Computed values

Within DFT (PBEsol), Hf2ZrWN4 (Pmm2) is found to have a volume of 11.0 Å³ per atom.

Within PET-OMAD-S (machine-learned potential), CsNaS (P63/mmc) is found to have a C44 of 12.62 GPa, a Poisson's ratio (Voigt–Reuss–Hill average) of 0.253, a polycrystalline longitudinal sound velocity of 3.316 km/s, a S-wave velocity of the polycrystalline material of 1.906 km/s and a Debye characteristic temperature from elastic data of 200.4 K.

Within PET-OMAD-S (machine-learned potential), SrScIn (P4/nmm) is found to have a formation energy per atom of -0.34 eV per atom.

SnSi7 (Pmm2) was studied in DFT (PBEsol), where its S-wave velocity of the polycrystalline material equals 4.216 km/s and its Debye characteristic temperature from elastic data equals 499.8 K.

Within DFT (PBEsol), Ag2Au2SnPbO4 (C2) (+1% biaxial strain in the (001) plane, other dimensions held) is found to have a calculated energy band gap of 0.52 eV.

ZrTiNi (P4/nmm) was studied in DFT (PBEsol), where its formation energy per atom equals -0.28 eV per atom.

Within DFT (PBEsol), Ba2LaPdO6 (Fm-3m) is found to have a lowest zone-centre optic mode frequency (negative when imaginary) of -82.25 cm^-1.

Within DD-r2SCANH, Pb2STe (I-42d) is found to have a calculated Eg^dir of 1.308 eV.

Within SevenNet-l3i5 (machine-learned potential), Ba2As2O7 (Imma) is found to have a bulk modulus B of 123 GPa.

Within PBEsol+D3, CdZn5S5Se (P3m1) is found to have a me* of 0.15 m₀.

Sc2GaAl2N5 (R3m) was studied in r2SCAN0, where its volume equals 9.6 Å³ per atom.

Cu2TlAlS3Se (P1) was studied in PET-MAD-S 1.6 (machine-learned potential) (remark: without LO-TO splitting), where its highest Γ-point phonon frequency equals 410 cm^-1.

Within PET-OMat-S (machine-learned potential), moncheite (PtTe2) is found to have a volume of 26.1 Å³ per atom. As measured, PtTe2 (P-3m1) has a volume of 24.43 Å³/atom (diffraction).

Within r2SCAN+rVV10, Ta5Co (P4/mmm) is found to have a volume of 16.5 Å³ per atom.

Tl2PtF6 (Fm-3m) (on the lattice of Cs2PtF6) was studied in hybrid DFT (HSE06), where its calculated energy band gap equals 4.55 eV.

Sc3CuO6 (P-1) (+1.5% biaxial strain in the (010) plane) was studied in DFT (r2SCAN), where its lattice constant a equals 3.308 Å, its b-axis lattice constant equals 5.094 Å, its c lattice constant equals 6.704 Å, its ρ_calc equals 4.427 g cm⁻³, its mean nearest-neighbor separation equals 1.954 Å and its d_min(Sc–first shell) equals 2.058 Å.

TaPd2P2 (P-3m1) was studied in hybrid DFT (HSE06) (remark: doubtful: it includes the strain energy of another functional's geometry), where its formation energy per atom equals -0.59 eV per atom.

Within DFT (PBEsol), wurtzite InAs (+1.6% uniaxial strain along [0001]) is found to have a strain energy per atom of 2.105 meV per atom and a longitudinal stress in uniaxial tension (+) or compression (−) of 1.497 GPa.

Within DFT (r2SCAN), YAlSbAsO8 (I-4m2) is found to have a lowest zone-centre optic mode frequency (negative when imaginary) of -219.5 cm^-1, a mean electronic dielectric constant ε∞ of 3.724, a zero-frequency electronic refractive index (directional average) of 1.930 and a birefringence (ne − no) of 0.139.

Be2CdSe2Te (Cmc21) was studied in hybrid DFT (HSE06), where its volume equals 21.9 Å³ per atom.

Within DFT (PBEsol), Hf2NbCN (R3m) is found to have a C33 of 422.4 GPa, a C44 of 120.5 GPa, an intraband plasma frequency ωp (isotropic average) of 2.428 eV, an intraband plasma energy for polarisation parallel to the basal plane of 2.275 eV, an intraband plasma frequency ωp (E ∥ c) of 2.710 eV and a directionally averaged resistivity–mean free path product of 30.82 10⁻¹⁶ Ω m².

Within hybrid DFT (HSE06), InGa2AlSb4 (P-42m) is found to have a calculated Eg^dir of 0.768 eV.

In2Al2N3Sb (Cm) was studied in DFT (r2SCAN), where its ρ_calc equals 5.389 g cm⁻³, its mean nearest-neighbor separation equals 2.043 Å, its lattice constant a equals 10.96 Å, its b-axis lattice constant equals 3.362 Å, its c lattice constant equals 7.504 Å and its lattice parameter β (conventional cell) equals 94.52 °.

Mn2RuC6As6 (P-31m) was studied in DFT (r2SCAN) (remark: without LO-TO splitting), where its highest Γ-point phonon frequency equals 1131 cm^-1.

Within DFT (PBEsol), RbNaLi2Te2 (P4mm) is found to have a bulk modulus B of 16 GPa.

Within PET-OMAD-S (machine-learned potential), In4AlN2As3 (R3m) is found to have a lowest zone-centre optic mode frequency (negative when imaginary) of 25.16 cm^-1.

Within mBEEF, Co3NiMn4 (Im-3m) is found to have an electronic density of states near the Fermi level (within about 0.4 eV) of 0.660 states/eV per atom, a spin polarization around the Fermi energy of 55.42 % and a maximum site-projected spin moment of 3.354 μ_B.

RbNa2CuO2 (I4/mmm) was studied in DFT (PBEsol), where its lowest zone-centre optic mode frequency (negative when imaginary) equals 54.47 cm^-1, its directionally averaged lattice thermal conductivity κL at 300 K equals 1.620 W m-1 K-1, its phonon thermal conductivity perpendicular to the c-axis at 300 K equals 1.904 W m-1 K-1, its c-axis lattice thermal conductivity at 300 K equals 1.052 W m-1 K-1, its direction-averaged lattice contribution to the thermal conductivity at 300 K with every element isotopically pure equals 1.625 W m-1 K-1 and its mean electronic dielectric constant ε∞ equals 3.587.

Within optB88-vdW, VNbC (R3m) is found to have a volume of 12.8 Å³ per atom.

AuVO3 (Cm) was studied in B3PW91, where its calculated Eg^dir equals 2.904 eV.

MgHgZnSSe2 (Cc) was studied in r2SCAN+D4 (remark: doubtful), where its hole effective mass mh* harmonically averaged over directions equals 0.366 m₀.

Mg6SO3Se2 (P1) was studied in r2SCAN+D3(BJ)-ATM, where its calculated energy band gap equals 2.34 eV.